zinc-blende mercury telluride, temperature: 300 by PBEsol (remark: without scattering by electrons) → phonon thermal conductivity κph in the best heat-conducting direction at 300 K (Boltzmann transport, PBEsol functional) 1.97 W m-1 K-1, directionally averaged isotopically pure lattice thermal conductivity κ_lat at 300 K from the Boltzmann transport equation with the PBEsol functional 1.98 W m-1 K-1, lattice thermal conductivity along the a axis at 300 K from the Boltzmann transport equation with the PBEsol functional 1.97 W m-1 K-1, lattice thermal conductivity along the b axis at 300 K from the Boltzmann transport equation with PBEsol 1.97 W m-1 K-1, PBEsol phonon thermal conductivity in the c direction at 300 K from the Boltzmann transport equation 1.97 W m-1 K-1; vs observed: thermal conductivity = 2.14 W/(m K) (300 K, less the electrons' part, lattice conductivity quoted from Whitsett and Nelson), thermal conductivity = 2 W/(m K) (298 K, undoped)